DFT results

formula	space group	system	functional	remark	result	measured
(11$\bar{2}$0)-oriented TiAlN$_2$ surface	R$\bar{3}$m, No. 166	8.7 Å film	DFT-LDA	doubtful: it includes the strain energy of another functional's geometry	specific surface energy 3.4 J/m^2	-
Sn2Te2Se	-	S substituting for Se in a sheet, 1 in 7	r2SCAN meta-GGA	-	unit-cell edge length a 4.180 Å; height difference Δz between the highest and lowest atoms 6.836 Å; average distance from the impurity site to the 6 nearest atoms 2.931 Å; change in the in-plane area per atom -0.206 %	-
(100)-oriented VIr$_8$Ni$_2$ surface	C2/m, No. 12	6.5 Å film	DFT (PBEsol)	-	near-Fermi-level density of states (DOS, window half-width ≈ 0.2 eV) 1.076 states/eV per atom	-
(11$\bar{2}$0)-oriented CdInAsS surface	R3m, No. 160	8.5 Å film	PET-MAD-S 1.6+D3(BJ) (machine-learned potential)	-	specific surface energy 0.6 J/m^2	-
VCu5Al2	Pmmm	neutral Cu-on-V antisite, 32-atom cell	HSE12	-	near-Fermi-level density of states (DOS, window half-width ≈ 0.4 eV) 0.195 states/eV per atom; electron spin polarization in an energy window around E$_F$ -7.39 %; maximum spin magnetic moment on a single atom 2.498 μ_B	-
(10$\bar{1}$0)-oriented AcOH surface	R$\bar{3}$m, No. 166	4.8 Å film	HISS	-	IP 4.6 eV	-
greenockite (cadmium monosulfide)	-	W on the Cd site, 1 in 18	optPBE-vdW	doubtful	calculated largest gap near E$_F$ 1.311 eV	undoped CdS (P63mc): band gap 2.42 eV (bulk)
YFe$_4$Sn$_6$	I$\bar{4}$2m, No. 121	-	DFT (PBEsol)	-	magnetic moment per atom 0.1 μB/atom	-
MnFe$_3$B$_4$	Pmm2, No. 25	neutral O interstitial, 32-atom cell, from the pure elements	HSE06 hybrid DFT	doubtful: it includes the strain energy of another functional's geometry	energy of formation 4.3 eV	-
LaRhSn$_5$	P4/mmm, No. 123	Sb on the Sn site (11-fold site), 1 in 20	PET-OMat-S (machine-learned potential)	-	substitutional energy 0.3 eV	-
(010)-oriented Hf$_5$Zr$_2$N$_2$ surface	C2/m, No. 12	6.6 Å film	r2SCAN meta-GGA	-	specific surface energy 1.7 J/m^2	-
Ca$_2$CdI$_6$	C2/m, No. 12	neutral vacant I site (next to 2 Ca and 1 Cd), 27-atom cell, from the pure elements	r2SCAN+rVV10	-	energy of formation 3.4 eV	-
(010)-oriented Mg$_2$TaN$_3$ surface	C2/m, No. 12	13.9 Å film	r2SCAN meta-GGA	-	calculated energy gap 0.6 eV	-
Sc$_3$P	Pnma, No. 62	neutral vacant Sc site (14-fold site), 32-atom cell	r2SCAN meta-GGA	-	near-Fermi-level density of states (DOS, window half-width ≈ 0.4 eV) 0.988 states/eV per atom	-
barium diazide (BaN$_6$)	P2$_1$/m, No. 11	-	HSE06 hybrid DFT	-	unit-cell edge length a 5.476 Å; cell length b 4.403 Å; c lattice constant 9.701 Å	a = 5.448, b = 4.399, c = 9.613 Å (single crystal, single-crystal X-ray diffraction, on the paper's own axes)
BiSbSeTe$_2$	Cm, No. 8	two-dimensional (2D) nanosheet, 2 layers	HISS	-	calculated minimum vertical band gap 0.972 eV; harmonic average of the effective mass of holes over crystal directions 0.597 m₀	-
Cu$_5$Al$_2$	R$\bar{3}$m, No. 166	-	MACE-MPA-0 (machine-learned potential)	-	cell volume per atom 13 Å³ per atom	-
ordered Hf$_{1.5}$Zr$_{0.5}$N	C2/m, No. 12	O on the N site (next to 4 Hf and 2 Zr), 1 in 12	r2SCAN+rVV10	-	substitutional energy -1.6 eV	-
Y$_2$Se$_2$Te	Immm, No. 71	P on the Te site, 1 in 7	revM11	doubtful	calculated largest gap near E$_F$ 6.139 eV	-
Hf$_2$S$_2$SeTe	P1, No. 1	neutral Li interstitial, 24-atom cell	r2SCAN+D3(BJ)-ATM	-	near-Fermi-level density of states (DOS, window half-width ≈ 0.4 eV) 0.263 states/eV per atom	-
Sc3NiAl3Si2	P-62m	(10-10) surface, 11.3 Å film	HISS	-	calculated energy gap 0.0 eV	-
BaSr3Cu2Si4O14	Cm	-	HSE06 hybrid DFT	-	polycrystalline shear wave velocity 3.265 km/s; θ$_D$^el 447.3 K	-
BaLaPd$_2$Sb$_2$	P$\bar{3}$m1, No. 164	-	HSE06 hybrid DFT	doubtful: it includes the strain energy of another functional's geometry	formation energy from the elements -1.3 eV per atom	-
Co2FeAl	Fm-3m	Ag substituting for Al, 1 in 8	r2SCAN meta-GGA	-	unit-cell edge length a 5.693 Å; average distance from the impurity site to the 8 nearest atoms 2.504 Å; volume change per atom 1.994 %	-
Cu$_2$MnSiSe$_4$	I$\bar{4}$2m, No. 121	neutral vacant Cu site, 32-atom cell	vdW-DF2	-	calculated E$_{LUMO}$ − E$_{HOMO}$ 0.000 eV	-
AgAsO3	R-3	(10-11) surface, 12.4 Å film	HISS	-	calculated minimum vertical band gap 3.396 eV	-
(001)-oriented Ta$_3$WRu$_2$ surface	Imma, No. 74	6.7 Å film	HSE06 hybrid DFT	doubtful: it includes the strain energy of another functional's geometry	specific surface energy 3.3 J/m^2	-
Zr2PtGe2	P4/mbm	neutral Pt-on-Ge antisite, 30-atom cell	r2SCAN meta-GGA	doubtful: the average over energy may be far from the value at the Fermi level itself, and can even change the other way	near-Fermi-level density of states (DOS, window half-width ≈ 0.4 eV) 0.420 states/eV per atom	-
NiCuAl$_2$	Fm$\bar{3}$m, No. 225	Zn on the Cu site, 1 in 8	r2SCAN+SOC	doubtful: it includes the strain energy of another functional's geometry	substitutional energy 0.9 eV	-
RuB	I41md	(110) surface, 7.0 Å film	HSE06 hybrid DFT	-	calculated energy gap 0.0 eV	-
Cs$_8$S$_2$TeSe	C2/m, No. 12	-	DFT (PBEsol)	doubtful: it relaxed to a cell whose proportions differ from the given one's by over 8%	cell volume per atom 47 Å³ per atom	-
Y5Co2Si	Fmmm	Hf substituting for Y (5-fold site), 1 in 20	DFT (PBEsol)	-	substitutional energy 0.2 eV	-